First-principles data

1. tetragonal Zr2RuZn (space group P4/mmm, #123): HSE06 hybrid DFT mean atomic volume 17.8 Å³/atom
2. orthorhombic SrCa2MgO4 (space group Cmmm, #65): MACE-MPA-0 (machine-learned potential) mean atomic volume 13.8 Å³/atom
3. PrGaSe2 (space group Pm): PET-OMat-S (machine-learned potential) mean atomic volume 24.6 Å³/atom
4. trigonal K2NaRhH6 (space group P-3m1, #164): r2SCAN meta-GGA mean atomic volume 16.5 Å³/atom
5. trigonal Mg2CdZn3O6 (space group P3m1, #156), (10-10) in-plane biaxial strain of -0.8%: r2SCAN meta-GGA mean atomic volume 10.0 Å³/atom
6. TlGeSbBr6 (space group P312): r2SCAN meta-GGA mean atomic volume 36.4 Å³/atom
7. rhombohedral Na2SiSeO6 (space group R3, #146): HSE06 hybrid DFT mean atomic volume 10.5 Å³/atom
8. cubic NbMnFeSn (space group F-43m, #216): PET-OMat-S (machine-learned potential) mean atomic volume 14.6 Å³/atom
9. trigonal MgCd3Hg2Te6 (space group P3m1, #156): r2SCAN meta-GGA mean atomic volume 35.1 Å³/atom
10. NaLaHfO4 (space group P4/nmm): DFT (PBEsol) mean atomic volume 14.7 Å³/atom
11. tetragonal LaNiCuSi2 (space group I-4m2, #119): DFT-LDA mean atomic volume 15.9 Å³/atom
12. NaCl-type thallium monobromide: r2SCAN meta-GGA mean atomic volume 37.4 Å³/atom; vs measured: TlBr (Pm-3m): volume 31.52 Å³/atom (diffraction)